Computed values

Formula; Symmetry; Case; measured; Functional; Remark; Result
Co4Ni5; I4/mmm, no. 139; -; -; SevenNet-0 (machine-learned potential); -; lowest q = 0 optical phonon frequency ν_opt (minus sign if imaginary) 152.1 cm-1
Zn4Ga2N; I41/amd, no. 141; -; -; mBEEF; doubtful: it includes the strain energy of another functional's geometry; enthalpy of formation 0.23 eV/atom
LiMgAg2Au3; C2; -; -; DFT-r2SCAN; -; enthalpy of formation -0.26 eV/atom
ordered In0.75Ga0.25As0.5Sb0.5; Fmm2, no. 42; biaxially strained by +1.5% in the (001) plane, cell otherwise fixed; -; DFT-PBEsol; -; calculated band gap 0.00 eV
SiH4; C2/c; at 4 GPa; -; r2SCAN0; doubtful: the result may owe much to the strain of another method's geometry; "optical reflectivity at a wavelength of 589 nm 7.092 %; real part of the complex refractive index at 589 nm 1.726; real part of the complex refractive index at 193 nm 1.996"
TiP2O6F2; P-3; -; -; SevenNet-0+D3(BJ) (machine-learned potential); -; bulk modulus 25 GPa
BaSiTe3; C2/m, no. 12; -; -; DFT-HSE06; -; effective mass of electrons 0.70 mₑ
B3Al4As6Bi; Imm2, no. 44; -; -; DFT-PBEsol; -; enthalpy of formation 0.04 eV/atom
CdI2-type SiS2; -; -; -; DD-RSH-CAM; -; calculated band gap 2.48 eV
alpha-GeSe; Pnma; -0.75% uniaxial strain along [010]; unstrained GeSe (Pnma): volume = 22.57 Å³/atom (diffraction); rev-vdW-DF2; -; volume 23.6 Å3/atom
Li2SrAsP; I4mm; -; -; SCAN; -; calculated band gap 0.15 eV
La3Rh4Ge4; Immm, no. 71; biaxially strained by +3% in the (001) plane, cell otherwise fixed; -; PET-OMAD-S (machine-learned potential); -; "strain energy 24.61 meV/atom; mean in-plane stress σ_∥ (positive = tensile) 6.210 GPa"
C7H16F3NO3S; P-1, no. 2; under an applied pressure of 2 GPa; -; rVV10; -; effective mass of electrons 1.21 mₑ
Sn2As2Te5; P-3m1, no. 164; under biaxial strain of -1% in the (0001) plane; -; r2SCAN+rVV10; -; "cell length a 4.191 Å; c-axis length 17.46 Å; density 6.411 g cm⁻³; mean nearest-neighbour distance 2.970 Å; shortest As nearest-neighbour distance 2.840 Å; longest As bond length in the first coordination shell 3.034 Å"
C3H20N4O10; Fmm2, no. 42; under an applied pressure of 4 GPa; -; r2SCAN+D3(BJ)-ATM; -; effective mass of electrons 0.64 mₑ
MgAgGaSe3; Cm, no. 8; -; -; DFT-PBEsol; -; enthalpy of formation -0.65 eV/atom
Sc4RhNi2Zn; R-3m; -; -; DFT-HSE06; -; enthalpy of formation -0.65 eV/atom
Rb3RhO4; I4/mmm, no. 139; uniaxial strain ε = -1% along [100]; -; DFT-HSE06; -; calculated band gap 1.06 eV
PbGeSi; P-3m1, no. 164; biaxially strained by +2.4% in the (0001) plane, cell otherwise fixed; -; SCAN; -; density of states within about 0.2 eV of the Fermi energy 0.490 states/eV per atom
Ca2RuBiO6; C2/m; -; -; DFT-r2SCAN; -; enthalpy of formation -2.04 eV/atom
BaLaBiZrO6; R3, no. 146; -; -; DFT-HSE06; -; "density 6.678 g cm⁻³; mean nearest-neighbour distance 2.185 Å; cell length a 6.142 Å; c-axis length 15.36 Å; average of the 6 shortest interatomic distances from the Ba site 2.681 Å"
KBaMo6Te6; P-6; -; -; DFT-PBEsol; -; density of states within about 0.4 eV of the Fermi energy 0.340 states/eV per atom
La2GeCl2; R-3m, no. 166; -; -; r2SCAN+D3(BJ); -; enthalpy of formation -2.00 eV/atom
Ga2AlAs3; Cm, no. 8; -; -; PBEsol+D3; -; effective mass of electrons 0.05 mₑ
akimotoite (MgSiO3); R-3, no. 148; biaxially strained by +3% in the (11-20) plane, cell otherwise fixed; -; TASK; -; median optical transition energy 15.81 eV
C6H18Cr2N12; R-3, no. 148; uniaxial strain ε = -0.8% along [1-100]; -; r2SCAN+rVV10; doubtful; harmonic mean of the directional hole effective masses 6.259 mₑ
InGa3P2As2; Cm; -; -; DFT-r2SCAN; -; "cell length a 13.29 Å; lattice constant b 4.004 Å; c-axis length 6.957 Å; density 4.880 g cm⁻³; mean nearest-neighbour distance 2.404 Å; lattice angle β of the conventional cell 99.91 °"
Y5ScNi2Zn4; C2/m; +3% biaxial strain in the (001) plane; -; DFT-r2SCAN; -; volume 21.5 Å3/atom
V3Co; Pm-3n; +2% biaxial strain in the (110) plane, other dimensions held; -; DFT-r2SCAN; -; "density of states within about 0.2 eV of the Fermi energy 0.680 states/eV per atom; mean in-plane stress σ_∥ (positive = tensile) 9.612 GPa"
ZrScTi2Ni8In4; I4/mmm, no. 139; -; -; PET-OMat-S (machine-learned potential); -; enthalpy of formation -0.39 eV/atom
CF3I; Cmce, no. 64; under an applied pressure of 0.5 GPa; -; r2SCAN+rVV10; -; effective mass of electrons 7.63 mₑ
MoPd3Si2; P4/mmm, no. 123; -; -; DFT-r2SCAN; -; volume 14.2 Å3/atom